Task: estimate the DFT-PBEsol result for the titanium vanadium silicide TiVSi$_4$ in F222, #22.
Answer: atomic volume 13.1 Å^3/atom

Task: estimate the MACE-MPA-0 (machine-learned potential) result for the titanium ruthenium oxide TiRu$_3$O$_8$ in C2/m, #12 (uniaxial strain ε = -1% along [001]).
Answer: atomic volume 10.9 Å^3/atom

Task: estimate the DFT (LDA) result for NaCl-type stannous selenide.
Answer: atomic volume 25.5 Å^3/atom
Experiment gives it a volume of 27.27 Å³/atom (diffraction).

Task: estimate the DFT-PBEsol result for Ga6N3P2As in P3m1 (-2.4% biaxial strain in the (0001) plane).
Answer: atomic volume 15.3 Å^3/atom